Calculated properties

Within RPBE, the (1 1 0) surface of tetragonal FeRu (space group P4/mmm) (7.3 Å film) (remark: doubtful) is found to have a calculated energy gap of 0.0 eV.
monoclinic Rb4PdPtC4 (space group C2/m) was studied in r2SCAN meta-GGA, where its calculated energy gap equals 1.5 eV.
Within GW (G0W0 from PBE), monoclinic Sn2Ge2SeS2Te (space group Pm) is found to have a calculated energy gap of 0.6 eV.
The (11-20) surface of rhombohedral BAlAsSb (space group R3m) (3.8 Å film) was studied in RPBE, where its calculated energy gap equals 1.3 eV.
The (0 1 0) surface of monoclinic InGaAl2N4 (space group Cm) (6.5 Å film) was studied in DFT (PBEsol), where its calculated energy gap equals 1.6 eV.
Within HSE06+D4, rhombohedral CuInPI (space group R3m) is found to have a calculated energy gap of 1.6 eV.
Within DFT (PBEsol), the (11-20) surface of rhombohedral BiP (space group R3m) (6.1 Å film) is found to have a calculated energy gap of 0.3 eV.
A two-dimensional structure of monoclinic Bi4SeS5 (space group Pm) (3 layers) was studied in HSE06@PBE, where its calculated energy gap equals 0.9 eV.
The (1 1 0) surface of vacancy-ordered double perovskite Cs2PtBr6 (15.0 Å film) was studied in LAK, where its calculated energy gap equals 1.7 eV. Measurements on bulk Cs2PtBr6 (Fm-3m) find an optical gap of 1.88 eV (powder).
Within HSE06@PBE, a two-dimensional structure of rhombohedral GeBiSbTe4 (space group R3m) (1 layer) is found to have a calculated energy gap of 1.2 eV. Experiment gives bulk GeBiSbTe4 (trigonal, R-3m) a band gap of 0.2 eV.
Within HSE06@PBE, the (1 0 0) surface of α-NaN3 (14.8 Å film) is found to have a calculated energy gap of 5.4 eV.
A sheet of Sn5ZnO6 (space group Pmm2) (2 layers) was studied in DFT-LDA, where its calculated energy gap equals 1.1 eV.
Within MS2, monoclinic Pb2GeSi3C3Sn3 (space group Cm) is found to have a calculated energy gap of 0.0 eV.
cubic LuNiZnIn (space group F-43m) was studied in DFT (PBEsol), where its calculated energy gap equals 0.0 eV.
Within r2SCAN meta-GGA, tetragonal HfO2 (space group P4_2/nmc) is found to have a calculated energy gap of 5.2 eV. In the lab, HfO2 (phase not stated) shows a band gap of 6.0 eV (gate oxide).
Within DFT (PBEsol), the (010) surface of Ga3PAs2 (space group Imm2) (11.8 Å film) is found to have a calculated energy gap of 0.9 eV.